Calculated properties

ordered Cd0.5Mg0.5S in P3m1, #156 by DFT (PBEsol) -> cell volume per atom 23.7 A^3/atom
Mo2WN3 in P-6m2, #187, under uniaxial strain of -1% in the [0001] direction by DFT-LDA -> calculated band gap 0.00 eV
Ni2Co3Pd5 in Cmmm, #65 by DFT-LDA -> electronic DOS g(EF) 1.448 states/eV per atom, DOS spin polarization near EF -77.66 %, maximum local spin moment 1.917 μB
FeCrB8 in C2/m, #12 by PET-OMat-S (machine-learned potential) (remark: without LO-TO splitting) -> highest-frequency Γ mode without LO–TO splitting 936 cm-1
orthorhombic MgGeN2 in Pna21, +1.5% biaxial strain in the (001) plane by DFT (PBEsol) -> mean in-plane stress σ∥ (positive = tensile) 4.711 GPa
AlSc2N3 in I4/mmm, #139, (110) plane strained biaxially by -2.4% by DFT (PBE) -> lowest q = 0 optical phonon frequency ν_opt (minus sign if imaginary) -135.5 cm-1
SnZnPbSe4 in I-4, #82, under uniaxial strain of -2% in the [001] direction by DFT (PBEsol) -> strain-induced change in total energy 0.815 meV atom⁻¹, axial stress under uniaxial loading (tensile positive) -0.379 GPa
sinoite (Si2N2O), at 4 gigapascals by PET-OMAD-S (machine-learned potential) (remark: without LO-TO splitting) -> highest-frequency Γ mode without LO–TO splitting 1060 cm-1
ordered Cd0.25Hg0.25Zn0.5S in P3m1, #156 by Stillinger-Weber (force field) (remark: without LO-TO splitting) -> highest-frequency Γ mode without LO–TO splitting 449 cm-1
PdBaO2 in P4/mmm, #123 by AM05 (remark: doubtful) -> mean density of states in a window of roughly ±0.4 eV centred on EF 0.552 states/eV per atom
wurtzite CdTe in P63mc by DFT (PBEsol) -> B0 42 GPa [measured: CdTe (zincblende, F-43m): bulk modulus = 42 GPa (powder, high-pressure XRD)]
ZrNBr, sheet, +2% biaxial strain in its plane by HSE06@PBE -> E_vac − E_VBM 7.09 eV